Calculated properties

We ran r2SCAN+SOC on WRb<sub>2</sub>ClBr<sub>5</sub> in I4mm, no. 107 (remark: doubtful: a missing or small moment may come from starting with too little spin, or none) and found that its density of states within about 0.4 eV of the Fermi level is 0.657 states/eV per atom. When Si13C in Imm2 is calculated with MACE-MPA-0 (machine-learned potential), the bulk modulus is 78 GPa. When Ni<sub>3</sub>Sr<sub>2</sub> in P-3m1, no. 164 is calculated with HSE03, the density of states within about 0.2 eV of the Fermi level is 0.588 states/eV per atom. We ran r2SCAN on a substitutional Nb dopant (site 2 of 2) in germanium-III (1 of 24 replaced) (remark: doubtful: it includes the strain energy of another functional's geometry) and found that its substitution energy is 2.71 eV. When InK<sub>2</sub>CsBr<sub>4</sub> in I4/mmm, no. 139 is calculated with HSE06, the bulk modulus is 14 GPa. When Rh<sub>6</sub>Mn<sub>4</sub>InLi in I4/mmm, no. 139 is calculated with r2SCAN, the density is 9.349 g/cm³, the mean distance to the nearest neighbour is 2.616 Å, the lattice constant a is 4.277 Å, the lattice constant c is 18.62 Å, the mean distance from In to its 14 nearest neighbours is 2.867 Å and the mean distance from Li to its 14 nearest neighbours is 2.863 Å. We ran SOGGA on the neutral In vacancy (5-fold site) in In<sub>7</sub>Pt<sub>2</sub>Ca in I4/mmm, no. 139 (30-atom host supercell) and found that its density of states within about 0.4 eV of the Fermi level is 0.413 states/eV per atom. When NiAl in P-3m1 is calculated with LDA, the density of states within about 0.4 eV of the Fermi level is 1.135 states/eV per atom. We ran PET-OMat-S (machine-learned potential) on Ga<sub>2</sub>YLa in P4/mmm, no. 123 and found that its energy of formation is -0.59 eV/atom. We ran WC on the neutral tellurium vacancy (V_Te) (site 2 of 4) in Cd₆SSeTe₄ in Cm, monoclinic (24-atom cell, from the pure elements) (remark: doubtful: it includes the strain energy of another functional's geometry) and found that its defect formation energy is 2.43 eV. When Hg<sub>2</sub>Cd<sub>3</sub>ZnO<sub>6</sub> in Cm, no. 8 is calculated with MACE-MPA-0 (machine-learned potential), the volume is 15.0 Å³/atom. When Al<sub>2</sub>Te<sub>2</sub>Se in I4<sub>1</sub>md, no. 109 is calculated with mBEEF, the energy of formation is -0.67 eV/atom. We ran MACE-MPA-0 (machine-learned potential) on calcite-type indium(III) borate and found that its volume is 10.9 Å³/atom. In experiments on it, the volume is 10.36 Å³/atom (296 K, diffraction). When a Co substitutional on Cu in Sn<sub>4</sub>Cu<sub>2</sub>Ni in R-3m, no. 166 (1 of 8 replaced) is calculated with BEEF-vdW (remark: doubtful: it includes the strain energy of another functional's geometry), the substitution energy is -0.09 eV. We ran r2SCAN+rVV10 on GaZn<sub>3</sub>O<sub>4</sub> in I-42m, no. 121 and found that its density of states within about 0.4 eV of the Fermi level is 0.100 states/eV per atom. We ran r2SCAN+D3(BJ)-ATM on the (110) surface of Sc4Zr5 in I4/mmm (20.2 Å film) and found that its work function is 3.12 eV.